Simulation summary

DFT-r2SCAN gives PbCu₂S₂ (I4/mmm, #139) a density of 7.392 g/cm³, a mean distance to the nearest neighbour of 2.541 Å, a lattice constant a of 3.725 Å, a lattice constant c of 12.90 Å and a mean distance from the Pb site to its 8 nearest neighbours of 3.151 Å.

DFT-PBEsol predicts that AlIn₃P₄ (P-43m, #215) (uniaxially strained by -1% along [110]) has a lowest optical phonon at the zone centre (negative if imaginary) of 63.35 cm⁻¹.

B3LYP+D3(BJ) predicts that ScGaO₃ (R32, #155) (-1.2% isotropic strain within the (0001) plane) has a computed band gap of 5.9 eV.

As measured, Al2O3 (α, R-3c) has a band gap of 8.8 eV (direct). GW (G₀W₀@PBE) gives Al2O3 (R3m) a computed smallest direct gap of 6.374 eV.

DFT-PBE predicts that Mo₆Mn₄Ru₅ (P4₂/mnm, #136) has a volume of 14 Å³ per atom.

Experimentally, unstrained ZrO2 (P21/c) has a volume of 11.70 Å³/atom (diffraction). rigid-ion Morse (force field) predicts that rutile-type ZrO₂ (-1% isotropic strain within the (001) plane) has a volume of 13 Å³ per atom.

DFT-PBEsol gives ZnBi (Pbca, #61) (-0.8% isotropic strain within the (001) plane) a density of states within about 0.4 eV of the Fermi level of 0.150 states/eV per atom, an energy relative to the unstrained cell of 0.893 meV/atom and a mean in-plane stress, positive in tension of -0.618 GPa.

As measured, unstrained KSrCO3F (P-6m2) has an optical gap of 6.36 eV (single crystal, UV transmission cut-off wavelength). HSE06@PBE predicts that KSrCO₃F (P-6m2, #187) (uniaxially strained by +4.5% along [0001]) has a computed band gap of 5.8 eV.

DFT (LDA) gives CsKCa₂As₂ (Pmmm, #47) a formation energy of -0.7 eV per atom.

DFT-r2SCAN predicts that LaLuAl2O6 (P4/mmm) has a hole mass (harmonic mean over directions) of 0.838 m_e.

DFT-PBE gives AgCo₂Ni (P4mm, #99) a density of 9.345 g/cm³, a mean distance to the nearest neighbour of 2.488 Å, a lattice constant a of 2.641 Å, a lattice constant c of 7.248 Å and a mean distance from the Ag site to its 12 nearest neighbours of 2.726 Å.

DFT-r2SCAN predicts that MgTiO₃ (C2/m, #12) ((001) in-plane biaxial strain of +3%, no out-of-plane cell relaxation) has a hole mass (harmonic mean over directions) of 2.964 m_e, an energy relative to the unstrained cell of 19.82 meV/atom and a mean in-plane stress, positive in tension of 9.517 GPa.

SCAN gives CSi₂O₆ (C222, #21) (remark: doubtful: it includes the strain energy of another functional's geometry) a formation energy of -2.3 eV per atom.

DFT-r2SCAN predicts that jadeite (NaAlSi2O6) (C2/c) (+1.5% biaxial strain in the (001) plane, other dimensions held) has a mean distance to the nearest neighbour of 1.724 Å, a shortest distance from Si to its first shell of neighbours of 1.604 Å and a longest distance from Si to its first shell of neighbours of 1.650 Å.

PBE0+D4 predicts that CuGaCl4 (P2/m) has a computed band gap of 3.0 eV.

PET-OMat-S (machine-learned potential) gives Nb₃MoN₄ (P-6m2, #187) a bulk modulus of 322 GPa.

When ScN (Fm-3m) is measured, the highest zone-centre phonon is 340.7 cm⁻¹ (film, spectroscopic ellipsometry). DFT-PBEsol gives rock-salt ScN (Fm-3m, #225) (+2.4% isotropic strain within the (001) plane) (remark: without LO-TO splitting) a highest zone-center phonon of 349 cm⁻¹.

PBE+U predicts that CdTaVO₆ (P-1, #2) has a computed band gap of 2.5 eV.

rev-vdW-DF2 predicts that Ge₅S₃Se₇ (P3m1, #156) has a formation energy of -0.2 eV per atom.

MACE-MPA-0 (machine-learned potential) predicts that Mg2SnSiN4 (Ama2) has a shear modulus (Hill average) of 71.61 GPa, a Young's modulus (Hill average) of 184.1 GPa, a highest zone-centre vibration of the computed cell of 799.0 cm⁻¹, an energy relative to the I-4 order of 45.68 meV/atom, a Poisson's ratio (Hill average) of 0.285 and a longitudinal speed of sound in a polycrystal of 7.610 km/s.

MACE-MPA-0 (machine-learned potential) gives HfZrGe₂O₈ (I-4, #82) (+2% isotropic strain within the (100) plane) an energy relative to the unstrained cell of 9.164 meV/atom and a mean in-plane stress, positive in tension of 6.655 GPa.

DFT-PBEsol predicts that PtNiGeSi (Pmn21) (+3% uniaxial strain along [010]) has a volume of 14 Å³ per atom.

PBE+U gives Ca₄Ni₃F₁₄ (P-62m, #189) a lattice constant a of 6.610 Å and a lattice constant c of 6.894 Å.

DFT-PBE gives Pb2SSe (R-3m) (at 2 GPa) a volume of 27 Å³ per atom.

DFT-PBE predicts that Sr2HfSnO6 (C2/m) (-1% biaxial strain in the (001) plane) has a lattice constant a of 9.917 Å, a lattice constant b of 5.744 Å, a lattice constant c of 5.829 Å, a density of 6.941 g/cm³, a mean distance to the nearest neighbour of 2.162 Å and a shortest distance from Hf to its first shell of neighbours of 2.076 Å.

DFT-r2SCAN gives Sr₃ZnO₄ (Pm-3m, #221) (remark: doubtful: it includes the strain energy of another functional's geometry) a formation energy of -2.4 eV per atom.

MACE-MPA-0 (machine-learned potential) predicts that Cd3In2O6 (R3m) has a formation energy of -1.4 eV per atom.

As measured, Ga0.5In0.5P (alloy, F-43m) has a band gap of 1.85 eV (direct). MS2 gives InGaP₂ (Fdd2, #43) a computed band gap of 1.7 eV.

DFT-PBEsol predicts that WMoS2Se2 (P-6m2) has an electron effective mass of 0.59 electron masses.

DFT-PBEsol gives HfZr2N3 (Cmcm) a formation energy of -2.0 eV per atom.

DFT-PBE gives GeSc₂SeTe₃ (Imm2, #44) a volume of 28 Å³ per atom.

DFT-PBEsol predicts that MnP-type PdSi has a longest distance from Pd to its first shell of neighbours of 2.881 Å.